We ran PBE on Na$_{3}$Ag$_{2}$Cl$_{5}$ in C2/m, no. 12 and found that its B$_{0}$ is 30 GPa.

When a 2D form of rhombohedral chromic bromide (1-layer-thick film) is calculated with HSE06, the calculated band gap is 3.07 eV. Experiment gives bulk CrBr3 (R-3) an optical gap of 1.68 eV (4.2 K, optical absorption).

We ran MACE-MPA-0 (machine-learned potential) on a neutral O vacancy (VO) (site 2 of 3) in Ta$_{2}$O$_{5}$ (ditantalum pentoxide) in Cmmm, no. 65 (Ta-rich limit, 28-atom supercell) and found that its formation energy E$_{f}$ is 1.41 eV.

When Lu$_{2}$Pd$_{2}$In(100) surface in P4/mbm, no. 127 (11.3 Å thick film) is calculated with optB86b-vdW (remark: doubtful), the DOS near E$_{F}$ (about ±0.2 eV) is 0.556 states/eV per atom.